| crystal | symmetry | case | observed | theory | atomic volume [Å³ per atom] |
|---|---|---|---|---|---|
| monoclinic AlGa₂N₁₂Sc₈Y | C2/m | - | - | r2SCAN meta-GGA | 11 |
| hcp Mg | P63/mmc | +1.5% biaxial strain in the (10-10) plane | unstrained Mg (P63/mmc): volume = 23.24 Å³/atom (diffraction) | PET-OMAD-S (machine-learned potential) | 23 |
| tetragonal O₂SnZn | P4mm | pressurized to 1 GPa | - | PBE+D3 | 15 |
| orthorhombic GeO₄PbSr | P2₁2₁2₁ | (010) plane strained biaxially by +1.5% | - | PET-MAD-S 1.6 (machine-learned potential) | 16 |